At the AM05 level, Hf₆SnBi₂ in P-62m shows a volume of 22.2 Å³ per atom.
According to PET-OMAD-S (machine-learned potential), Ag3In in I4/mmm (-0.8% uniaxial strain along [001]) has a volume of 17.7 Å³ per atom. When unstrained Ag3In (Pm-3m) is measured, the volume is 17.79 Å³/atom (diffraction).
At the GFN1-xTB (tight binding) level, V₃CrC₄ in P4/mmm shows a volume of 8.3 Å³ per atom.
At the DFT-HSE06 level, ZnInAsSe in R3m (+4.5% biaxial strain parallel to (0001)) shows a volume of 27.7 Å³ per atom.
According to DFT-HSE06, Ag₄InSn₂Sb in I4/mmm has a volume of 23.9 Å³ per atom.
According to BEEF-vdW, K₂NaBi in P6₃/mmc has a volume of 42.3 Å³ per atom.
According to rVV10, CBr₂S₄ in Pna2₁ has a volume of 23.9 Å³ per atom.
According to DFT-PBEsol, TaNbNiAl in F-43m has a volume of 15.2 Å³ per atom.
At the HSE03 level, Rh₂ZnPtBi₈ in I4/mmm shows a volume of 25.9 Å³ per atom.
According to r2SCAN+D3(BJ), AgNCO in Cmcm (at 4 GPa) has a volume of 12.8 Å³ per atom.
According to DFT-PBEsol, NaMnAsO₄ in I-4 has a volume of 15.6 Å³ per atom. Measurements on NaMnAsO4 (Pnma) find a volume of 12.76 Å³/atom (diffraction).
At the DFT-r2SCAN level, AsCu₃ in Pm-3m shows a volume of 12.9 Å³ per atom. In experiments on AsCu3 (P-3c1), the volume is 13.48 Å³/atom (diffraction).
According to DFT-r2SCAN, Ti3Si4C7 in R3m has a volume of 11.5 Å³ per atom.
According to HSEsol, Ni6CuAgGa4 in I4/mmm has a volume of 11.8 Å³ per atom.
According to MACE-MPA-0 (machine-learned potential), KMg₄As₃ in R-3m has a volume of 25.8 Å³ per atom.
According to DFT-r2SCAN, W₂MoCo₃ in Pmm2 (+2.4% biaxial strain parallel to (010)) has a volume of 13.1 Å³ per atom.
At the DFT-PBEsol level, In₅BP₆ in C2/m (pressurized to 10 GPa) shows a volume of 17.2 Å³ per atom.
According to DFT-PBEsol, Nb5Ir in Cmmm has a volume of 16.7 Å³ per atom.
According to DFT-r2SCAN, LiNa₂F₆ in P321 has a volume of 11.1 Å³ per atom.
According to SevenNet-0 (machine-learned potential), Ca2Ti2SnO8 in C2/m has a volume of 13.2 Å³ per atom.
At the MACE-MPA-0 (machine-learned potential) level, TaNb₃Mo₃Al in R3 (-0.75% biaxial strain parallel to (11-20)) shows a volume of 16.9 Å³ per atom.
According to PET-OMat-S (machine-learned potential), MgPbZnSe₃ in P3m1 has a volume of 23.2 Å³ per atom.
According to PET-MAD-S 1.6 (machine-learned potential), Ga₄AsBi₃ in P-43m has a volume of 29.6 Å³ per atom.
At the DFT-r2SCAN level, MnPtAg2 in P4/mmm (at 2.5 GPa) shows a volume of 15.9 Å³ per atom.
At the r2SCAN+rVV10 level, rhombohedral graphite (carbon) in R-3m (pressurized to 2 GPa) shows a volume of 8.4 Å³ per atom. Measurements on C (R-3m) at ambient pressure find a volume of 8.74 Å³/atom (diffraction).
According to DFT-PBEsol, BeMg₂SeTe₂ in Imm2 has a volume of 26.9 Å³ per atom.
At the DFT-r2SCAN level, MgLu₃Rh₃Cu₂ in Amm2 (-0.8% biaxial strain parallel to (001)) shows a volume of 17.8 Å³ per atom.
At the DFT-r2SCAN level, rhombohedral Lu₆MoO₁₂ (under uniaxial strain of -3% in the [0001] direction) shows a volume of 12.6 Å³ per atom.
According to LDA+U, KNiO6I in P312 has a volume of 13.8 Å³ per atom.
At the DFT-HSE06 level, Ca₄FeNi₂C₅ in C2/m (+3% biaxial strain parallel to (001)) (remark: not the ground state; doubtful) shows a volume of 16.6 Å³ per atom.
At the PET-OMAD-S (machine-learned potential) level, Sc₅In₄Tl in P4/mmm shows a volume of 21.7 Å³ per atom.
According to WC, Ni₂AuAgIn₄ in P2/m has a volume of 19.4 Å³ per atom.